Calculated properties

PET-OMat-S (machine-learned potential) predicts that Au$_2$CuSn$_3$ (Cm, no. 8) (-2% biaxial strain in the (010) plane) has a volume of 22 Å³/atom.
EAM (force field) gives PtCu$_4$Al$_2$ (R3m, no. 160) (-1.6% uniaxial strain along [0001]) a volume of 13 Å³/atom.
CHGNet 0.3.0 (machine-learned potential) gives HfTiV$_2$O$_8$ (C222, no. 21) (-0.5% biaxial strain in the (010) plane) a volume of 12 Å³/atom.
DFT (PBE) predicts that CdHgZn$_2$Te$_4$ (Cm, no. 8) (+1% uniaxial strain along [010]) has a volume of 33 Å³/atom.
DFT (r2SCAN) predicts that Sc$_2$O$_3$ (C2/m, no. 12) (-1.2% uniaxial strain along [001]) has a longest distance from Sc to its first shell of neighbours of 2.363 Å and a mean transverse strain of 0.276 %.
DFT (PBEsol) predicts that Sr$_2$AlTaO$_6$ (P4/mmm, no. 123) (+2% biaxial strain in the (001) plane, other dimensions held) has an energy relative to the unstrained cell of 12.75 meV/atom and a mean in-plane stress, positive in tension of 8.442 GPa.
PBE0 gives Mo$_2$Se$_3$Te (P3m1, no. 156) (-3% biaxial strain in the (0001) plane) a calculated smallest direct gap of 2.288 eV. In experiments on Mo2Se3Te (alloy, P63/mmc), the optical gap is 1.42 eV (1 layer, photoluminescence peak).
DFT (PBEsol) gives CdZnSc$_4$O$_8$ (F$\bar{4}$3m, no. 216) (+4.5% shear strain between [110] and [001]) a mean electron mass of 0.38 m_e.